Simulation summary

[r2SCAN+rVV10] LaZn4Ga3 (P4/mmm): volume per atom = 18 Å3/atom
[r2SCAN+rVV10] SrBe(PO4)F (Cc): volume per atom = 11 Å3/atom
[r2SCAN meta-GGA] Ag2CdSiTe4 (I-4): volume per atom = 32 Å3/atom
[r2SCAN meta-GGA] Hf3As2 (Pnma): volume per atom = 19 Å3/atom
[r2SCAN meta-GGA] tetragonal Fe₃Pd₄Cu (P4/mmm): volume per atom = 14 Å3/atom
[r2SCAN meta-GGA] tetragonal Cd₄TeSe₂S (I4̄2m): volume per atom = 29 Å3/atom
[r2SCAN meta-GGA] tetragonal Zr₂AgIn (P4/mmm): volume per atom = 21 Å3/atom
[r2SCAN+rVV10] DyCrO3 (Pnma): volume per atom = 11 Å3/atom [measured: volume = 10.97 Å³/atom (diffraction)]